Q: What does DFT (LDA) give for CaPb3 (space group Pm-3m)?
A: The density of states within about 0.4 eV of the Fermi level is 0.415 states/eV per atom.

Task: estimate the DFT-HSE06 result for Sr2NH (space group P-3m1) (fixed Ba2NH cell).
Answer: lowest optical phonon at the zone centre (negative if imaginary) -161.9 cm⁻¹

In experiments on MgAl2O4 (spinel, Fd-3m), the density is 3.58 g/cm³.
Q: What does DFT-r2SCAN give for MgAl2O4 (space group Imma)?
A: The density is 3.639 g/cm³, the mean distance to the nearest neighbour is 1.841 Å, the lattice constant a is 5.650 Å, the lattice constant b is 5.715 Å, the lattice constant c is 8.040 Å and the shortest distance from Al to another atom is 1.778 Å.

Task: estimate the WC result for Be3MgTe4 (space group P-43m).
Answer: lowest optical phonon at the zone centre (negative if imaginary) 74.05 cm⁻¹

Task: estimate the DFT-r2SCAN result for Hf2Ta3N4 (space group P-3m1) (fixed Hf2Zr3N4 cell).
Answer: mean distance to the nearest neighbour 2.282 Å and mean distance from the Ta site to its first shell of neighbours 2.289 Å

Task: estimate the DFT-HSE06 result for Hg2SiGeP4 (space group I-4).
Answer: volume 21.7 Å³/atom

Task: estimate the DFT-PBEsol result for ZnIn (space group P63/mmc).
Answer: resistivity times mean free path, ρλ (in the basal plane) 9.482 10⁻¹⁶ Ω m² and resistivity times mean free path, ρλ (along c) 10.11 10⁻¹⁶ Ω m²

Task: estimate the DFT-r2SCAN result for Cd2HgZn3S6 (space group P3m1) (+2% biaxial strain parallel to (10-10)).
Answer: lattice constant c 20.15 Å, density 4.920 g/cm³, mean distance to the nearest neighbour 2.413 Å, shortest distance from Zn to its first shell of neighbours 2.339 Å, longest distance from Zn to its first shell of neighbours 2.421 Å and strain normal to the (10-10) plane -1.982 %

Q: What does DFT-r2SCAN give for Ba3Si5 (space group P-62m)?
A: The density is 4.001 g/cm³, the mean distance to the nearest neighbour is 2.772 Å, the lattice constant a is 7.401 Å, the lattice constant c is 4.833 Å and the mean distance from the Ba site to its 10 nearest neighbours is 3.474 Å.

Task: estimate the DFT-PBEsol result for Pb2Sn2SSe3 (space group Pmm2) (+0.75% uniaxial strain parallel to [010]).
Answer: lowest optical phonon at the zone centre (negative if imaginary) -94.48 cm⁻¹

Task: estimate the DFT-PBEsol result for Mo3Bi (space group Pm-3n).
Answer: shear modulus (Hill average) 77.59 GPa, Young's modulus (Hill average) 207.8 GPa, elastic constant C11 344.1 GPa, elastic constant C12 151.2 GPa, elastic constant C44 67.07 GPa and Poisson's ratio (Hill average) 0.339

Q: What does DFT-r2SCAN give for Co4Al5Si3 (space group P-43m)?
A: The bulk modulus is 151 GPa.

Q: What does DFT-r2SCAN give for Ba3SrAu2O4Cl2 (space group Cm)?
A: The formation energy is -2.30 eV/atom.

Task: estimate the HSE12s result for HfMo2N (space group P4/nmm).
Answer: volume 13.6 Å³/atom

Task: estimate the DFT (LDA) result for Ti2Mo2N3 (space group I4/mmm).
Answer: formation energy -1.47 eV/atom

Q: What does vdW-DF2 give for Cu2TeI3Br3 (space group P1)?
A: The mean electron effective mass is 0.46 m_e.

Task: estimate the DFT-HSE06 result for Be2HgZnSe4 (space group Cm).
Answer: lattice constant a 13.15 Å, lattice constant b 3.896 Å, lattice constant c 6.780 Å, density 5.818 g/cm³, mean distance to the nearest neighbour 2.311 Å and β of the conventional cell 99.75 °

Task: estimate the LAK result for V3SnN (space group Pm-3m).
Answer: density of states within about 0.2 eV of the Fermi level 0.975 states/eV per atom

Task: estimate the DFT-r2SCAN result for Sc2ZrMg (space group Pmm2).
Answer: formation energy 0.05 eV/atom

Task: estimate the r2SCAN+rVV10 result for Ti2CoAl3 (space group P4/mmm).
Answer: volume 14.3 Å³/atom

Task: estimate the DFT-r2SCAN result for Be6S5O (space group P31m) (+0.8% biaxial strain parallel to (0001)).
Answer: lowest optical phonon at the zone centre (negative if imaginary) 182.8 cm⁻¹, mean electronic relative permittivity 4.854, long-wavelength refractive index (mean over directions) 2.203 and birefringence (extraordinary less ordinary index) 0.016

Task: estimate the DFT-r2SCAN result for MgZn4SSe4 (space group R3m).
Answer: hole mass (harmonic mean over directions) 0.384 m_e

Task: estimate the DFT (LDA) result for Cs2ZnF5 (space group P4/mmm) (-2% biaxial strain parallel to (001)).
Answer: energy relative to the unstrained cell 1.914 meV/atom and mean in-plane stress, positive in tension -0.831 GPa

Q: What does M06 give for CdIn2GeO6 (space group R-3)?
A: The calculated smallest direct gap is 3.177 eV.

Task: estimate the r2SCAN-L result for Au3SnBiSb (space group Cmcm).
Answer: volume 24.6 Å³/atom

Q: What does DFT-r2SCAN give for ScTaMo4 (space group F-43m)?
A: The volume is 17.4 Å³/atom.

Task: estimate the DFT (LDA) result for Zn5Ag (space group P4/mmm).
Answer: density of states within about 0.2 eV of the Fermi level 0.318 states/eV per atom

Task: estimate the DFT-r2SCAN result for Hg2Zn3Se4Te (space group R3m) (-0.5% biaxial strain parallel to (0001)).
Answer: volume 26.4 Å³/atom

Q: What does DFT-r2SCAN give for GaAlSb2 (space group P-4m2)?
A: The volume is 29.2 Å³/atom.

Q: What does HSE12 give for InScAl3N5 (space group R3m) (+2.4% uniaxial strain parallel to [0001])?
A: The volume is 12.3 Å³/atom.

Task: estimate the DFT-r2SCAN result for CsMg4Bi3 (space group P4/mmm).
Answer: density 5.245 g/cm³, mean distance to the nearest neighbour 3.073 Å, lattice constant a 4.820 Å, lattice constant c 11.68 Å and mean distance from the Bi site to its first shell of neighbours 2.974 Å

Experimentally, unstrained VRu (Pm-3m) has a volume of 13.50 Å³/atom (diffraction).
Q: What does DFT (LDA) give for CsCl-type VRu (+3% uniaxial strain parallel to [111])?
A: The volume is 12.9 Å³/atom.